Simulation summary

Hg2MnZnS2Se2 (P1), +3% isotropic strain within the (001) plane / PBEsol+U / max. atomic spin moment m_s: 4.516 Bohr magnetons
In2AlAsSb2 (I-4m2), +3% isotropic strain within the (001) plane / PET-OMat-S (machine-learned potential) / E_strained − E_unstrained: 10.97 meV/atom / average in-plane normal stress (+ tensile, − compressive): 1.783 GPa
K2YBiS4 (P2/m), +1.5% [100] uniaxial strain / PBEsol / E_strained − E_unstrained: 1.312 meV/atom / uniaxial stress (tension positive): 1.092 GPa
CaLaCu4 (Imm2) / PET-OMat-S (machine-learned potential) / enthalpy of formation: -0.17 eV atom⁻¹
LiTlHfF6 (P312) / r2SCAN+rVV10 / calculated E_g (direct): 5.988 eV
Sc3GaO (P6_3/mmc) / r2SCAN / calculated energy band gap: 0.00 eV
N (P63/mmc), +1.5% uniaxial strain along [11-20] / HSE06+D3 (remark: without LO-TO splitting) / top zone-centre optical mode: 2556 1/cm; vs lab value: unstrained N2 (Pa-3): highest zone-centre phonon 2328 cm⁻¹ (Raman)
CdZnSeTe (Pmm2) / LDA / atomic volume: 27.4 Å^3/atom
V2WC2 (R3m) / PBEsol / basal-plane resistivity scaling figure of merit (ρ_0λ): 8.520 10⁻¹⁶ Ω m² / product of resistivity and electron mean free path along the c direction: 6.047 10⁻¹⁶ Ω m² / polycrystalline Poisson's ratio ν (Hill average): 0.286 / polycrystalline P-wave velocity: 7.052 km/s / polycrystalline transverse sound velocity: 3.858 km/s / Θ_D (elastic): 587.6 K
Al3NP2 (P6_3mc) / PET-OMAD-S (machine-learned potential) (remark: without LO-TO splitting) / top zone-centre optical mode: 702 1/cm
TiV5 (C2/m) / MACE-MPA-0 (machine-learned potential) / enthalpy of formation: 0.04 eV atom⁻¹
HfPb2GeO8 (Imm2) / r2SCAN / calculated E_g (direct): 0.763 eV